Computed values

Compound; Symmetry; Case; Theory; Remark; Result; experiment
AlB4N5; Imm2, #44; neutral Al_B (site 2 of 2), 50-atom simulation cell, with respect to the elemental phases; GGA-PBEsol; doubtful: the cell isn't fully relaxed; defect formation enthalpy ΔHf 1.4 eV; -
BaCaGe (barium calcium germanide); Pnma, #62; (100) surface plane, d_slab = 12.7 Å; r2SCAN+SOC; doubtful; WF 3.6 eV; -
Sc2ZrN2 (scandium zirconium nitride); R-3m, #166; (11-20) surface plane, d_slab = 8.0 Å; HSEsol; -; WF 3.1 eV; -
VTe4; P4/mcc; -; DFT-LDA; doubtful: it includes the strain energy of another functional's geometry; E_form -0.2 eV atom⁻¹; -
MgIn2Se4 (magnesium indium selenide); I-42m, #121; (101) surface plane, d_slab = 15.5 Å; MACE-MPA-0 (machine-learned potential); -; surface formation energy 0.4 J/m2; -
MnNi2O4 (manganese nickel oxide); Fd-3m, #227; -; DFT-LDA; doubtful; net magnetization 0.0 μB per atom; -
Au6Sn2Bi intermetallic; C2/c, #15; -; r2SCAN meta-GGA; -; density of states within about 0.4 eV of the Fermi energy 0.346 states/eV per atom; -
Rb2Co2NiS4; Fmmm; -; r2SCAN+rVV10; -; E_form -0.9 eV atom⁻¹; -
HfCoSi (hafnium cobalt silicide); P4/nmm, #129; -; TM; -; density of states within about 0.4 eV of the Fermi energy 0.612 states/eV per atom; -
NbCrN (niobium chromium nitride); P4/nmm, #129; neutral N_i, supercell size: 24 atoms; r2SCAN meta-GGA; -; density of states within about 0.4 eV of the Fermi energy 0.415 states/eV per atom; -
ZrCo2Ni4; I4/mmm; (101) surface, 7.3 Å film; BEEF-vdW; -; "density of states within about 0.2 eV of the Fermi energy 1.269 states/eV per atom; near-EF spin polarization -59.77 %; highest spin moment of any atom 1.698 Bohr magnetons"; -
Ti2ZrRh3 intermetallic; P4/mmm, #123; -; GGA-PBEsol; -; cell volume per atom 15 Å^3/atom; -
FeZn2 intermetallic; I41/amd, #141; (001) surface plane, d_slab = 5.4 Å; HSE06 hybrid DFT; -; net magnetization 0.9 μB per atom; -
Pd3Sb2; Ibam; (010) surface, 5.4 Å film; r2SCAN+rVV10; -; surface formation energy 0.9 J/m2; -
ScSb5Se6Te3; Cm, #8; -; HSE06+D3; -; "lattice constant a 19.93 Å; unit-cell parameter b 4.052 Å; c lattice constant 13.67 Å; mass per unit volume 5.908 g/cc; mean nearest-neighbor separation 2.815 Å; interaxial angle β in the conventional cell 129.7 deg"; -
CsK2Au3Sb2 (cesium potassium gold antimonide); R-3m, #166; -; r2SCAN meta-GGA; -; "lattice constant a 6.422 Å; c lattice constant 21.81 Å"; -
Hf3TiS8; R-3m; -; rVV10; -; B0 39 GPa; -
LaAgO (lanthanum silver oxide); P4/nmm, #129; (100) surface plane, d_slab = 6.0 Å; r2SCAN meta-GGA; -; calculated energy band gap 0.3 eV; -
SnZn3Si2O9; C2, #5; -; sX-LDA; doubtful: it includes the strain energy of another functional's geometry; ZnSiO3–ZnSnO3 mixing energy (Amm2 endmembers as reference) -6.951 meV atom⁻¹; -
Ca2CoSn8 intermetallic; P4/mmm, #123; neutral Sn_Ca, supercell size: 33 atoms; AM05; -; density of states within about 0.4 eV of the Fermi energy 0.462 states/eV per atom; -
wolframite-type WMgO4; P2/c, #13; Ag_Mg, sublattice concentration 1/4; GGA-PBEsol; doubtful: the moment doesn't fit the electron count, so bands are partly filled on this k-mesh; "calculated width of the largest electronic gap close to EF 2.014 eV; calculated E_LUMO − E_HOMO 0.000 eV"; undoped WMgO4 (wolframite, monoclinic, P2/c): band gap = 4.06 eV
K4BeAs2; R-3m; -; r2SCAN+SOC; -; "calculated width of the largest electronic gap close to EF 1.278 eV; calculated E_LUMO − E_HOMO 1.278 eV"; -
TiPt intermetallic; Pnma, #62; (001) surface plane, d_slab = 10.9 Å; rMS-RPBEl; doubtful: it includes the strain energy of another functional's geometry; surface formation energy 2.1 J/m2; -
CoPt2Cu intermetallic; R-3m, #166; (11-20) surface plane, d_slab = 13.4 Å; r2SCAN meta-GGA; -; surface formation energy 2.0 J/m2; -